According to HSE, a (112̄0) slab of TaNi₂P₂ (~15 Å thick, indexed on the ordered crystal's axes, outermost Ni replaced by Pt) has a calculated VBM–CBM gap of 0.00 eV. At the r²SCAN level, Zn-site Cu in CaZnGe (space group P6₃/mmc, no. 194) (1 in every 8 substituted) shows a substitutional energy of 0.21 eV. At the r²SCAN level, W₄Mo₂C₃(010) (space group Cm, no. 8) (9.0 Å thick film) shows an E_surf of 3.24 J/m2. At the DFT-LDA level, In substituting for Sn in YZnSn (space group P63/mmc) (1 in 12) (remark: doubtful: it includes the strain energy of another functional's geometry) shows a substitutional energy of 0.34 eV. At the GGA-PBEsol level, neutral Cu on the Rh site in RhCu (space group P4/nmm, no. 129) (32-atom simulation cell, Rh-rich chemical potentials) shows an energy of formation of 0.05 eV. According to GGA-PBEsol, Ge substituting for Ni in Ba3NiO4 (space group R-3c) (1 in 4) has a M_tot per cell of 6 μB and a largest on-site spin moment of 1.229 μB. At the r²SCAN level, As-site Si in NaMgAsO₄ (space group I4̄, no. 82) (1 in every 5 substituted) shows a M_tot per cell of 1 μB and a largest on-site spin moment of 0.211 μB. According to HISS, Cs₂MoOBr₅(100) (space group I4mm, no. 107) (3.7 Å thick film) has an IP of 7.22 eV. At the AM05 level, ScHfPt₄Si₂ (space group Amm2, no. 38) (remark: doubtful: it includes the strain energy of another functional's geometry) shows an E_f of -1.14 eV per atom. According to r²SCAN+rVV10, a neutral vacant F site (site 6 of 6) in a sheet of MnTa₂F₁₂ (relative to the pure elements, supercell of 30 atoms) has an energy of formation of 5.79 eV. According to MACE-MPA-0 (machine-learned potential), Cs₂Rb₂OBr₂ (space group I4/mmm, no. 139) has a cell volume per atom of 40.9 Å³ per atom. At the HSE level, Y₄ScGa₃C₄O₄ (space group Pm, no. 6) shows a calculated VBM–CBM gap of 1.29 eV. At the MACE-MPA-0 (machine-learned potential) level, In-site Si (site 2 of 6) in In₂NP (space group P3m1, no. 156) (1 in every 18 substituted) shows a substitutional energy of -1.00 eV. According to GGA-PBEsol, ordered Hg₀.₂Zn₀.₈Te (space group Imm2, no. 44) has a directional harmonic mean hole mass ⟨1/m_h*⟩⁻¹ of 0.151 m0, a Hill-averaged shear modulus G_H of 21.68 GPa, a VRH-averaged elastic modulus E of 56.58 GPa, a ν_VRH of 0.305 and a longitudinal acoustic velocity (polycrystalline average) of 3.507 km/s. According to DFT-LDA, Sn-site Ge in Ca₃ZnAl₃Sn₂ (space group P31m, no. 157) (1 in every 12 substituted) has a near-Fermi-level density of states (DOS, window half-width ≈ 0.4 eV) of 0.352 states/eV per atom. According to HSE, Ca₂MnI₆ (space group R3̄, no. 148) has a magnetic moment per atom of 0.56 μ_B/atom. According to vdW-DF2, ordered Mg₀.₅Zn₀.₅O(100) (space group Pmma, no. 51) (6.4 Å thick film) has an electron affinity (EA) of 3.42 eV. At the HSE level, the (010) surface of Sr4SSe3 (space group P2/c) (8.7 Å film) shows an IP of 4.76 eV. According to HSE, Al-site Ga (4-fold site) in ScNiAl₄ (space group P2₁/m, no. 11) (1 in every 16 substituted) has a near-Fermi-level density of states (DOS, window half-width ≈ 0.4 eV) of 0.250 states/eV per atom. According to GGA-PBEsol, O-site H (3-fold site) in indium gallium zinc oxide (InGaZnO₄) (space group Cmcm, no. 63) (x_H = 4.17%) has a calculated largest gap near E_F of 1.224 eV and a calculated energy gap between occupied and unoccupied states of 0.000 eV. In the lab, undoped InGaZnO4 (R-3m) shows a band gap of 3.27 eV (powder, optical gap). At the r²SCAN level, Zn-site Ga (next to 4 Se) in Hg₄Zn₂Se₃Te₃ (space group P3m1, no. 156) (1 in every 6 substituted) shows a unit-cell edge length a of 4.418 Å, a cell parameter along the c axis of 21.60 Å, an average distance from the dopant site to its 4 nearest neighbors of 2.629 Å and a ΔV/V (per-atom volumes) of 0.866 %. At the HSE level, a neutral Cd self-interstitial in TlCdSb (space group Pnma, no. 62) (relative to the pure elements, supercell of 24 atoms) (remark: doubtful: it includes the strain energy of another functional's geometry) shows an energy of formation of 1.75 eV. According to HISS, PtSSe (space group Cm, no. 8) has a calculated VBM–CBM gap of 0.92 eV. At the WC level, a neutral vanadium self-interstitial in MgMnVP₂O₈F₂ (space group P1̄, no. 2) (supercell of 30 atoms) shows a M_tot per cell of 17 μB and a largest on-site spin moment of 4.529 μB. At the r²SCAN level, CaCr₂HfO₆ (space group R3, no. 146) shows a unit-cell edge length a of 5.283 Å and a cell parameter along the c axis of 13.69 Å. At the optB88-vdW level, Pd-site In in NbPd₂ (space group Immm, no. 71) (1 in every 18 substituted) shows a near-Fermi-level density of states (DOS, window half-width ≈ 0.4 eV) of 0.609 states/eV per atom. At the HSE level, Sn-site Be in A15 Ta₃Sn (x_Be = 6.25%) (remark: doubtful: the k-mesh, or the interpolation on it, may be too coarse) shows a near-Fermi-level density of states (DOS, window half-width ≈ 0.4 eV) of 0.764 states/eV per atom. At the GAM level, the (100) surface of WMo2O6 (space group P42/mnm) (4.9 Å film) shows a workfunction of 4.80 eV. According to DFT-LDA, CoCuAl (space group F4̄3m, no. 216) has a near-Fermi-level density of states (DOS, window half-width ≈ 0.4 eV) of 1.132 states/eV per atom. At the HSE level, Al-site Zn in BaPd₂Al (space group R3̄m, no. 166) (1 in every 8 substituted) (remark: doubtful: it includes the strain energy of another functional's geometry) shows a substitutional energy of 0.59 eV. According to rSCAN, Na₄OBr₂ (space group I4/mmm, no. 139) (remark: doubtful: it includes the strain energy of another functional's geometry) has an E_f of -1.69 eV per atom. At the r²SCAN level, a (100) slab of Zr₄N₅ (approx. thickness 11 Å, C instead of the outermost N) shows a calculated VBM–CBM gap of 0.00 eV.